Calculated properties

crystal, space group, case, measured, theory, remark, atomic volume [Å^3/atom]
C16 Zr2Ni, I4/mcm, +1.5% strain applied along the [110] axis, unstrained Zr2Ni (I4/mcm): volume 18.47 Å³/atom (diffraction), DFT (PBEsol), -, 17.7
CaRuZn2, P4/mmm, -, -, DFT (PBEsol), -, 16.9
Ga2SbAs, Cm, -, -, MACE-MPA-0 (machine-learned potential), -, 26.7
LaNiCuGa, R3m, -, -, HSE06 hybrid DFT, -, 19.1
Rb2CuF5, P4/mmm, -, -, r2SCAN+rVV10, not the ground state, 17.8
WHfMo2S8, P-6m2, -, -, r2SCAN+D3(BJ)-ATM, -, 19.1
NbTaW2Mo4, P4/mmm, -, -, DFT (PBEsol), -, 15.9
Cd3Zn3Se2Te4, Cm, -, -, MACE-MPA-0 (machine-learned potential), -, 31.0
Ba4BiAsO8, Cmmm, -1.5% strain applied along the [100] axis, -, HISS+SOC, -, 16.3
TiSiC2, R3m, -, -, PET-OMat-S (machine-learned potential), -, 11.9
Zr6PtIn, Pm-3, -, -, r2SCAN+SOC, -, 21.2
pyrite-type SnN2, -, -, -, r2SCAN meta-GGA, -, 11.0
ferruccite (NaBF4), -, at p = 1.5 GPa, NaBF4 (Cmcm) at ambient pressure: volume 12.11 Å³/atom (diffraction), DFT (PBEsol), -, 11.5
wurtzite GaN, P6_3mc, ε_biax = +2% in the (10-10) plane, unstrained GaN (P63mc): volume 11.52 Å³/atom (diffraction), GFN1-xTB (tight binding), -, 13.3
TaV3Pt4, I4/mmm, -, -, r2SCAN meta-GGA, -, 14.6
CGeSi6, Cm, -, -, MACE-MPA-0 (machine-learned potential), -, 17.9